AgO₄I (I4̄2m), -2% isotropic strain within the (001) plane
functional: LDA
remark: doubtful: the gap is so narrow that the bands may be crossed or inverted
theoretical smallest direct gap: 0.826 eV

NbCd intermetallic (Pmma), +1% isotropic strain within the (001) plane
functional: r2SCAN
volume: 19 Å³/atom

SnGe₄SeTe₄ (Cm), -3% biaxial strain in (100), no Poisson relaxation
functional: rVV10
theoretical smallest direct gap: 0.603 eV

Zr₃Si₅C₈ (P3m1), uniaxial [0001] strain of +1%
functional: r2SCAN
mean electron effective mass: 0.86 m_e

SnSSe, 2D sheet
functional: HSE06@PBE
theoretical smallest direct gap: 1.256 eV

Li4RuIrO6 (C2), +2.4% biaxial strain in the (010) plane
functional: PBE
longest distance from O to its first shell of neighbours: 2.283 Å
strain normal to the (010) plane: -1.429 %

TiNbCN (R3m)
functional: LDA
volume: 10 Å³/atom

Al₅InN₆ (aluminum indium nitride) (P31m)
functional: RPBE
formation energy: -1.0 eV/atom

Sc₂AlGaO₆ (scandium aluminum gallium oxide) (Cm), +2.4% isotropic strain within the (010) plane
functional: PET-OMat-S (machine-learned potential)
energy relative to the unstrained cell: 13.88 meV/atom
mean in-plane stress, positive in tension: 7.928 GPa

Pb₄TeSeS₂ (Fmm2)
functional: SevenNet-0 (machine-learned potential)
remark: without LO-TO splitting
highest zone-center phonon frequency: 205 cm-1

Nb₃Pt₂Al₇ intermetallic (Fmmm)
functional: LDA (VWN)
density of states within about 0.4 eV of the Fermi level: 0.703 states/eV per atom

Zn₃CdSeTe₃ (P3m1)
functional: MACE-MPA-0 (machine-learned potential)
formation energy: -0.5 eV/atom

SnZrS₃Se (P3m1), -0.75% isotropic strain within the (0001) plane
functional: r²SCAN+rVV10
theoretical smallest direct gap: 1.567 eV

Pt₃Cd₃In₂ intermetallic (Pmm2), uniaxial [010] strain of -0.5%
functional: MACE-MPA-0 (machine-learned potential)
energy relative to the unstrained cell: 0.107 meV/atom
uniaxial stress, positive in tension: -0.374 GPa

V2CN (P4/mmm), -2.4% biaxial strain in the (110) plane
functional: r2SCAN
volume: 8 Å³/atom

MgHgZn₂O₄ (magnesium mercury zinc oxide) (P3m1)
functional: PBEsol+D3(BJ)
lowest optical phonon at the zone centre (negative if imaginary): 25.85 cm⁻¹

ordered AlP₀.₅Sb₀.₅ (P3m1)
functional: PBEsol
volume: 24 Å³/atom

hexagonal NiMg₂, -1% isotropic strain within the (112̄0) plane
functional: PBEsol
strain normal to the (11-20) plane: 0.663 %

Li₈VO₆ (lithium vanadium oxide) (R3̄), +1.5% isotropic strain within the (0001) plane
functional: PBEsol
largest spin moment on one atom: 0.806 μB
energy relative to the unstrained cell: 2.516 meV/atom
mean in-plane stress, positive in tension: 3.268 GPa

rhombohedral Sb2Se3 (R-3m)
functional: PET-OMAD-S+D3(BJ) (machine-learned potential)
volume: 25 Å³/atom
measured: Sb2Se3 (Pnma): volume 27.09 Å³/atom (diffraction)

Ru₂Co₃Ni₃ intermetallic (P4mm)
functional: PBEsol
density of states within about 0.2 eV of the Fermi level: 1.437 states/eV per atom
spin polarisation near the Fermi level: -13.25 %
largest spin moment on one atom: 1.686 μB

TaNbS₅ (tantalum niobium sulfide) (Pmm2)
functional: PBE
theoretical smallest direct gap: 0.916 eV

lithium aluminium oxide (LiAlO₂) (R3̄m)
functional: r2SCAN
remark: doubtful
hole mass (harmonic mean over directions): 1.292 m_e

BaSrCuO₃ (barium strontium copper oxide) (C2/m), C2/m configuration, 44% heteroatomic pairs
functional: PBE+U
remark: doubtful: it includes the strain energy of another functional's geometry
energy relative to the C2/m order with 56% unlike pairs: -1.079 meV/atom